{"formula": "ordered InP₀.₅Sb₀.₅", "sg": "R3m", "case": "at a pressure of 2 GPa", "xc": "PET-OMat-S (machine-learned potential)", "volume [Å³/atom]": 30.1}
{"formula": "Cu₂IrGa", "sg": "Fm3̄m", "xc": "PET-OMat-S (machine-learned potential)", "volume [Å³/atom]": 13.3}
{"formula": "face-centered cubic Sc", "xc": "SCAN", "volume [Å³/atom]": 24.8, "observed": "volume = 23.41 Å³/atom (diffraction)"}
{"formula": "In₄NP₃", "sg": "R3m", "xc": "DFT-PBE", "volume [Å³/atom]": 23.8}
{"formula": "CaZnO2", "sg": "P-4m2", "xc": "rigid-ion Morse (force field)", "volume [Å³/atom]": 14.6}
{"formula": "Mo4SeTe7", "sg": "Pm", "case": "-0.8% biaxial strain in the (001) plane", "xc": "rev-vdW-DF2", "volume [Å³/atom]": 24.5}
{"formula": "Pb₄SnSe₅", "sg": "I4/mmm", "case": "(001) in-plane biaxial strain of -1.2%", "xc": "SevenNet-l3i5 (machine-learned potential)", "volume [Å³/atom]": 29.1}
{"formula": "VFe₂Hf", "sg": "Fm3̄m", "xc": "TPSS", "volume [Å³/atom]": 13.4}
{"formula": "Pd₂Ni₅", "sg": "Immm", "xc": "EAM (force field)", "volume [Å³/atom]": 12.2}
{"formula": "Li₂TiWO₆", "sg": "R3", "case": "at a pressure of 6 GPa", "xc": "DFT-PBEsol", "volume [Å³/atom]": 9.9}
{"formula": "wurtzite ZnS", "sg": "P63mc", "xc": "DFT-PBEsol", "volume [Å³/atom]": 19.3, "observed": "volume = 19.81 Å³/atom (diffraction)"}
{"formula": "cubic CsPbF3", "sg": "Pm-3m", "case": "at 2 GPa", "xc": "PET-MAD-S 1.6+D3(BJ) (machine-learned potential)", "volume [Å³/atom]": 21.4, "observed": "CsPbF3 (Pm-3m) at ambient pressure: volume = 21.77 Å³/atom (diffraction)"}